Calculated properties

When In2AlP2As [P3m1] (-3% biaxial strain in the (0001) plane) is calculated with DFT-LDA, the calculated minimum vertical band gap is 0.815 eV.
We ran DFT (PBEsol) on BaPb3 [R-3m] (-2.25% biaxial strain in the (0001) plane, other dimensions held) (remark: doubtful) and found that its E_strained − E_unstrained is 8.614 meV atom⁻¹.
We ran optB88-vdW on 2H-SnS₂ [P3̄m1] (remark: doubtful: it includes the strain energy of another functional's geometry) and found that its energy difference ΔE with respect to the P63mc phase is -0.89 meV atom⁻¹.
We ran DFT (r2SCAN) on Ga₂NAs [Pmn2₁] and found that its V/N is 16.3 Å³ per atom.
When In₄Al₂P₅As [Pmm2] is calculated with DFT (r2SCAN), the electron effective mass m* is 0.13 mₑ.
When ZrSi₃O₈ [Fmm2] (biaxial ε_∥ = +1.5%, (100) plane) is calculated with GLLB-SC (remark: doubtful), the directionally averaged hole effective mass (harmonic mean) is 2.347 mₑ.
When HfZr3O8 [Pmm2] (-1.2% uniaxial strain along [001]) is calculated with DFT (PBEsol), the calculated energy gap is 3.96 eV.
We ran HSEsol on ZnBi₂PbO₆ [R3] and found that its calculated minimum vertical band gap is 2.961 eV.
We ran DFT (PBEsol) on WTiO₄ [Cmmm] and found that its lattice parameter along the a axis is 6.631 angstrom, its b lattice parameter is 6.860 angstrom, its lattice parameter c is 2.840 angstrom, its crystallographic density D_x is 7.602 g/cm³, its mean NN distance is 1.971 angstrom and its shortest Ti–neighbor distance in the first coordination shell is 1.965 angstrom.
We ran DFT (r2SCAN) on V₂MnFe [P4/mmm] (remark: doubtful: it includes the strain energy of another functional's geometry) and found that its ΔE_f is -0.07 eV/atom.
We ran WC on γ-TiH [P4₂/mmc] ((001) in-plane biaxial strain of +2.4%, no out-of-plane cell relaxation) (remark: without LO-TO splitting) and found that its ω_max(Γ) is 1402 cm-1.
When TiTaSi2 [P-6m2] (-3.6% biaxial strain in the (010) plane) is calculated with DFT (PBEsol), the density of electronic states g(E) within roughly 0.2 eV on either side of the Fermi level is 0.576 states/eV per atom and the mean carrier speed at the Fermi energy is 5.079 10⁵ m/s.
We ran PET-OMat-S (machine-learned potential) on MgPtO₂ [R3̄m] and found that its lowest zone-center optical phonon frequency (negative if imaginary) is 147.1 cm-1.
We ran MACE-MPA-0 (machine-learned potential) on ordered Mg₀.₅Zn₀.₅O [R3̄m] (-1% strain applied along the [112̄0] axis) and found that its E_strained − E_unstrained is 0.715 meV atom⁻¹ and its uniaxial stress σ (positive in tension) is -2.330 GPa.
We ran DFT (r2SCAN) on InGa5P3As3 [Pm] (-4.5% uniaxial strain along [100]) and found that its calculated energy gap is 1.00 eV.
We ran DFT-LDA on β-FeSe [P4/nmm] (remark: not the ground state; doubtful) and found that its V/N is 17.3 Å³ per atom. Measurements on it find a volume of 19.68 Å³/atom (293 K, diffraction).
When SnTiO₃ [Amm2] is calculated with DFT (r2SCAN), the directionally averaged hole effective mass (harmonic mean) is 0.485 mₑ.
We ran MACE-MPA-0 (machine-learned potential) on HfW₃Mo₂N₆ [P3̄m1] (biaxial ε_∥ = +1%, (0001) plane) and found that its V/N is 10.5 Å³ per atom.
When PbRu₃O₈ [Cmmm] (biaxial ε_∥ = -1%, (001) plane) is calculated with DFT-LDA, the V/N is 10.9 Å³ per atom.
When Pb₃ZnSe₄ [P3m1] is calculated with WC, the V/N is 33.1 Å³ per atom.
When ReMn₅Pt₂ [P4/mmm] (biaxial ε_∥ = +1.5%, (001) plane) is calculated with SevenNet-l3i5 (machine-learned potential) (remark: doubtful: it relaxed to a cell whose proportions differ from the given one's by over 8%), the E_strained − E_unstrained is 0.373 meV atom⁻¹ and the average in-plane stress (σ_xx + σ_yy)/2 (tensile > 0) is 0.192 GPa.
We ran DFT (PBEsol) on OsRuAl₄ [C2/m] (+2.4% shear deformation between [010] and [100]) (remark: without LO-TO splitting) and found that its ω_max(Γ) is 460 cm-1.
We ran DFT (PBE) on ZrWC [P3m1] and found that its bulk modulus is 219 GPa.
When ordered Si₀.₅Ge₀.₅ [Cm] (external pressure of 1.5 GPa) is calculated with MACE-MPA-0 (machine-learned potential), the V/N is 21.3 Å³ per atom.